According to r²SCAN, Ti53CdC27N27 (P1) has an average volume per atom of 9.9 Å3/atom.

At the r²SCAN level, Ga2Si3O9 (P63/mcm) shows an average volume per atom of 11.0 Å3/atom.

According to r²SCAN, TmIn3Al8P12 (P1) has an average volume per atom of 22.3 Å3/atom.

According to GGA-PBEsol, TaGe (P213) has an average volume per atom of 16.4 Å3/atom.

At the r²SCAN+rVV10 level, Cs20CBi16 (P1) (spin polarisation off) shows an average volume per atom of 45.9 Å3/atom.

At the r²SCAN+D4 level, SiSeS (P21/c) shows an average volume per atom of 24.9 Å3/atom.

According to r²SCAN, Ti3Tc2Tl (P4/mmm) has an average volume per atom of 16.4 Å3/atom.

In experiments on Ti2CS (P63/mmc), the volume is 12.49 Å³/atom (diffraction). According to r²SCAN, Ti2CS (P63/mmc) has an average volume per atom of 12.5 Å3/atom.

In experiments on TiS2 (P-3m1), the volume is 18.96 Å³/atom (diffraction). At the rev-vdW-DF2 level, 1T-titanium disulfide shows an average volume per atom of 18.8 Å3/atom.

According to r²SCAN, ZrPdGe (Pnma) has an average volume per atom of 17.1 Å3/atom.

According to r²SCAN+rVV10, Zr5Ga3 (P63/mcm) has an average volume per atom of 20.2 Å3/atom.

According to r²SCAN, La2RhAu (P21/m) has an average volume per atom of 26.0 Å3/atom.

At the r²SCAN+rVV10 level, cadmium selenide (P63mc) shows an average volume per atom of 28.4 Å3/atom.

At the r²SCAN+rVV10 level, Cu2HgSnSe2S2 (C2) shows an average volume per atom of 22.6 Å3/atom.

According to r²SCAN, LiNd2Si2 (P4/mbm) has an average volume per atom of 23.9 Å3/atom.

According to r²SCAN, WGe2 (Pnma) has an average volume per atom of 15.7 Å3/atom.